DFT results

crystal, space group, case, theory, remark, result, expt.
Ba3 P2 Sb2 Sr1 Zn2, "Pm, No. 6", -, PET-OMat-S (machine-learned potential), -, lowest optical phonon at the zone centre (negative if imaginary) 40.97 cm⁻¹, -
Al1 Fe6 Ga1 Si4, "I4/mmm, No. 139", -, AM05, -, volume 11 Å³ per atom, -
Cu1 Hf1 Ir1, "Cmcm, No. 63", -, HSEsol+SOC, -, volume 16 Å³ per atom, -
ecandrewsite (ZnTiO3), -, uniaxially strained by +1.5% along [0001], r²SCAN, -, static dielectric constant 25, "unstrained ZnTiO3 (R-3): static permittivity 19 (ceramic, at 10 GHz)"
Mg1 O2 Zn1, "I-42d, No. 122", -, r²SCAN, -, lowest optical phonon at the zone centre (negative if imaginary) 155.2 cm⁻¹; mean lattice thermal conductivity at 300 K 29.63 W/(m K); lattice thermal conductivity across the c axis at 300 K 28.90 W/(m K); lattice thermal conductivity along the c axis at 300 K 31.08 W/(m K); mean lattice thermal conductivity at 300 K with a single isotope of each element 31.44 W/(m K), -
Ga1 Ge1 Ni2, "P63/mmc, No. 194", -, HSE, -, computed band gap 0.0 eV, -
rhombohedral V2O3, -, (10-10)-plane biaxial strain: -2%, r²SCAN, doubtful, volume 10 Å³ per atom, unstrained V2O3 (R-3c): volume 9.91 Å³/atom (diffraction)
Mo1 Ti4, "I4/m, No. 87", -, PET-OMAD-S (machine-learned potential), -, formation energy 0.0 eV per atom, -
In2 S3, "C2/m, No. 12", (001)-plane biaxial strain: +2%, GGA-PBEsol, -, "energy relative to the unstrained cell 5.741 meV/atom; mean in-plane stress, positive in tension 1.937 GPa", -
Ca2Mg2Au4AlGa, C222, -, GGA-PBEsol, -, volume 21 Å³ per atom, -
Au4 P1 Si1, "R-3m, No. 166", -, GGA-PBEsol, -, formation energy 0.1 eV per atom, -
InGa3As4, Pmm2, -0.5% biaxial strain in the (010) plane, HSE, -, computed band gap 0.9 eV, "In0.25Ga0.75As (alloy, F-43m): band gap 1.18 eV (film, strained on GaAs, optical measurement)"